Simulation summary

Crystal & Symmetry & System & experimental value & Theory & Remark & Result \\
\hline
rhombohedral HgGeSb$_{2}$ & R$\bar{3}$m, rhombohedral & - & - & PET-OMat-S (machine-learned potential) & without LO-TO splitting & highest optical phonon frequency at Γ 134 cm⁻¹ \\
monoclinic Ge$_{2}$SnTe$_{2}$S$_{2}$ & Cm, monoclinic & - & - & MS1 & - & E$_{form}$ -0.11 eV/atom \\
orthorhombic Ga$_{4}$PAs$_{2}$Sb & Pmm2, orthorhombic & - & - & GFN1-xTB (tight binding) & without LO-TO splitting & highest optical phonon frequency at Γ 302 cm⁻¹ \\
rhombohedral La$_{2}$TeS & R3m, rhombohedral & - & - & GGA-PBEsol & doubtful: the average over energy may be far from the value at the Fermi level itself, and can even change the other way & density of electronic states g(E) within roughly 0.2 eV on either side of the Fermi level 0.238 states/eV per atom \\
tetragonal In$_{2}$Zn$_{5}$S$_{8}$ & I$\bar{4}$m2, tetragonal & - & - & GGA-PBEsol & - & lowest zone-centre optic mode frequency (negative when imaginary) 50.10 cm⁻¹; direction-averaged optical dielectric constant 6.378; directionally averaged lattice thermal conductivity κ$_{L}$ at 300 K 9.511 W m⁻¹ K⁻¹; κ$_{L}$ (⊥ c, 300 K) 9.168 W m⁻¹ K⁻¹; phonon thermal conductivity along the c-axis at 300 K 10.20 W m⁻¹ K⁻¹; average κ$_{L}$ at 300 K (isotopically pure) 9.737 W m⁻¹ K⁻¹ \\
tetragonal Pd$_{8}$TeS & P$\bar{4}$, tetragonal & -2.4% biaxial strain in the (001) plane, other dimensions held & - & CHGNet 0.3.0 (machine-learned potential) & without LO-TO splitting & highest optical phonon frequency at Γ 265 cm⁻¹ \\
rhombohedral HfAl$_{2}$ZnO$_{6}$ & R3, rhombohedral & - & - & MACE-MPA-0 (machine-learned potential) & - & c$_{44}$ 70.41 GPa; Poisson's ratio (Voigt–Reuss–Hill average) 0.294; longitudinal sound speed in the polycrystalline material 6.554 km s⁻¹; polycrystalline shear wave velocity 3.538 km s⁻¹; elastic Debye temperature θ$_{D}$ 545.1 K \\
tetragonal ZnPd$_{6}$Mo & P4/mmm, tetragonal & - & - & GGA-PBEsol & - & lowest zone-centre optic mode frequency (negative when imaginary) 108.6 cm⁻¹ \\
tetragonal Zn$_{2}$AuZr & P4/mmm, tetragonal & - & - & HSE & - & density of electronic states g(E) within roughly 0.2 eV on either side of the Fermi level 0.575 states/eV per atom; avg. Fermi velocity v$_{F}$ 5.847 10⁵ m/s \\
CaF2-type FeSi$_{2}$ & - & +3.6% biaxial strain in the (001) plane & - & MS2 & - & density of electronic states g(E) within roughly 0.2 eV on either side of the Fermi level 0.868 states/eV per atom; avg. Fermi velocity v$_{F}$ 4.136 10⁵ m/s; strain energy per atom 13.37 meV per atom; mean in-plane stress σ$_{∥}$ (positive = tensile) 5.296 GPa \\
monoclinic Zn$_{2}$HgBeMg$_{2}$Te$_{6}$ & C2, monoclinic & +2.25% shear strain between [100] and [010] & - & r²SCAN & without LO-TO splitting & highest optical phonon frequency at Γ 422 cm⁻¹ \\
orthorhombic BiCd$_{6}$Ba$_{2}$Sb & Amm2, orthorhombic & - & - & BLYP & - & calculated bandgap energy 0.00 eV \\
hexagonal CuPdLa$_{2}$Ge$_{2}$ & P$\bar{6}$m2, hexagonal & +2.4% uniaxial strain along [1-100], other dimensions held & - & SevenNet-0 (machine-learned potential) & without LO-TO splitting & highest optical phonon frequency at Γ 174 cm⁻¹ \\
monoclinic Pb$_{4}$STe$_{3}$ & C2/m, monoclinic & -0.75% uniaxial strain along [010] & - & GFN1-xTB (tight binding) & - & average volume per atom 28.0 A^3/atom \\
monoclinic MgNaRbO$_{2}$ & C2/c, monoclinic & -1.5% biaxial strain in the (001) plane & - & r²SCAN & - & unit-cell edge length a 6.639 Å; length of lattice vector b 9.938 Å; unit-cell edge length c 5.500 Å; theoretical density 3.524 g/cc; average nearest-neighbor distance ⟨d$_{NN}$⟩ 2.220 Å; shortest Rb–neighbor distance in the first coordination shell 2.934 Å \\
cubic V$_{3}$ZrC$_{4}$ & Pm$\bar{3}$m, cubic & - & - & GGA-PBEsol & - & Poisson's ratio (Voigt–Reuss–Hill average) 0.221; longitudinal sound speed in the polycrystalline material 9.386 km s⁻¹; polycrystalline shear wave velocity 5.616 km s⁻¹; elastic Debye temperature θ$_{D}$ 865.1 K \\
trigonal ZnS & P3m1, trigonal & +1% biaxial strain in the (10-10) plane & unstrained ZnS (16-layer polytype, P63mc): volume = 19.78 Å³/atom (diffraction) & r2SCAN+D3(BJ)-ATM & - & average volume per atom 19.6 A^3/atom \\
antifluorite Rb2Te & Fm-3m & - & - & GGA-PBEsol & - & average volume per atom 50.1 A^3/atom \\
cubic AlFe$_{3}$ & Fm$\bar{3}$m, cubic & +2.4% biaxial strain in the (111) plane & unstrained AlFe3 (D03, Fm-3m): ordered moment = 1.46 μB (for Fe, 298 K, A site, neutron diffraction) & HSE & - & density of electronic states g(E) within roughly 0.2 eV on either side of the Fermi level 0.374 states/eV per atom; spin polarisation in the vicinity of the Fermi level -34.83 %; largest on-site spin moment 3.003 μ_B; strain energy per atom -3.490 meV per atom; mean in-plane stress σ$_{∥}$ (positive = tensile) 3.073 GPa \\
rhombohedral Sn$_{3}$Ni$_{2}$Cu$_{4}$Sb$_{3}$ & R32, rhombohedral & - & - & GGA-PBEsol & - & longitudinal sound speed in the polycrystalline material 4.335 km s⁻¹; polycrystalline shear wave velocity 2.194 km s⁻¹; elastic Debye temperature θ$_{D}$ 280.1 K \\
orthorhombic ZrSi$_{2}$C$_{3}$ & Imm2, orthorhombic & - & - & HLE17 & - & direction-averaged hole mass m$_{h}$ (harmonic mean) 0.869 m_0 \\
orthorhombic AlIn$_{5}$As$_{6}$ & Pmm2, orthorhombic & - & - & GGA-PBEsol & - & incompressibility 58 GPa \\
tetragonal CuMoTi & P4/nmm, tetragonal & -1.5% biaxial strain in the (100) plane & - & GGA-PBEsol & - & density of electronic states g(E) within roughly 0.2 eV on either side of the Fermi level 0.521 states/eV per atom; unscreened plasma energy averaged over polarisation directions 4.708 eV; directionally averaged resistivity–mean free path product 11.09 10⁻¹⁶ Ω m²; strain energy per atom 6.692 meV per atom; mean in-plane stress σ$_{∥}$ (positive = tensile) -5.068 GPa \\
orthorhombic HfLu$_{2}$C$_{2}$ & Immm, orthorhombic & - & - & GAM & - & average volume per atom 17.2 A^3/atom \\
orthorhombic ZnMg$_{3}$Se$_{4}$ & Amm2, orthorhombic & -1% biaxial strain in the (010) plane & - & GGA-PBEsol & - & average volume per atom 26.1 A^3/atom \\
Ir3In & Pm-3m & on the lattice of Pt3In & - & optB86b-vdW & without LO-TO splitting & highest optical phonon frequency at Γ 180 cm⁻¹ \\
hexagonal Ca$_{3}$BAsO$_{3}$ & P6$_{3}$/mmc, hexagonal & - & - & r2SCAN+D4 & - & total (electronic + ionic) dielectric constant 12.6 \\
hexagonal ZnNiBa & P$\bar{6}$m2, hexagonal & - & - & SG4 & - & incompressibility 47 GPa \\
orthorhombic Co$_{2}$NbZr$_{2}$ & Immm, orthorhombic & +3.6% biaxial strain in the (001) plane & - & r²SCAN & - & density of electronic states g(E) within roughly 0.2 eV on either side of the Fermi level 0.822 states/eV per atom; strain energy per atom 35.43 meV per atom; mean in-plane stress σ$_{∥}$ (positive = tensile) 9.058 GPa \\
rhombohedral GaCuSe$_{2}$ & R$\bar{3}$m, rhombohedral & - & GaCuSe2 (chalcopyrite, I-42d): density = 5.56 g/cm³ & HSE & - & theoretical density 5.277 g/cc; average nearest-neighbor distance ⟨d$_{NN}$⟩ 2.351 Å; unit-cell edge length a 3.813 Å; unit-cell edge length c 21.83 Å; average nearest-neighbor distance at the 4-coordinate Se site 2.511 Å \\
trigonal Ga$_{5}$InSb$_{6}$ & P31m, trigonal & - & - & PET-OMAD-S (machine-learned potential) & - & lowest zone-centre optic mode frequency (negative when imaginary) 36.55 cm⁻¹; directionally averaged lattice thermal conductivity κ$_{L}$ at 300 K 11.23 W m⁻¹ K⁻¹; κ$_{L}$ (⊥ c, 300 K) 11.13 W m⁻¹ K⁻¹; phonon thermal conductivity along the c-axis at 300 K 11.41 W m⁻¹ K⁻¹; average κ$_{L}$ at 300 K (isotopically pure) 11.32 W m⁻¹ K⁻¹ \\
trigonal Cu$_{2}$MgBaP$_{2}$ & P$\bar{3}$m1, trigonal & - & - & optB86b-vdW & - & density of electronic states g(E) within roughly 0.2 eV on either side of the Fermi level 0.114 states/eV per atom \\